Within r2SCAN+rVV10, silver iron sulfide (I-42d, no. 122) is found to have a m_h* along the heaviest direction of 1.38 m_e, an energy separation to the next band at the valence band maximum of 0.13 eV, a minimum CB to CB+1 separation ΔE_min around the CBM of 0.17 eV and a minimum splitting between the top two valence bands near the VBM of 0.03 eV.
BaCuAs (P63/mmc) was studied in anisotropic Eliashberg theory in PBEsol, where its critical temperature within the anisotropic Migdal–Eliashberg formalism equals 0.0 K.
YTlP2Se6 (P21, no. 4) was studied in r2SCAN+rVV10, where its total magnetic moment per atom equals 0.0 Bohr magnetons per atom.
Within DFT-HSE06, Na2CuAlAs2 (Pmc21) is found to have a total magnetic moment per atom of 0.0 Bohr magnetons per atom.
Within r2SCAN+rVV10, BiRbCl3F (Pmma, no. 51) is found to have a calculated E_g of 3.5 eV.
Within r2SCAN+rVV10, InAcLa2 (P4/mmm, no. 123) is found to have a ΔH_f of -0.3 eV/atom.
When Ag2Mo2O7 (P-1) is measured, the band gap is 2.63 eV (diffuse reflectance). Within DFT-HSE06, Ag2Mo2O7 (P-1) is found to have a calculated E_g of 3.1 eV.
tantalum oxyphosphate (Pna21, no. 33) (start: r²SCAN) was studied in GW (G₀W₀@r2SCAN), where its calculated E_g equals 5.5 eV.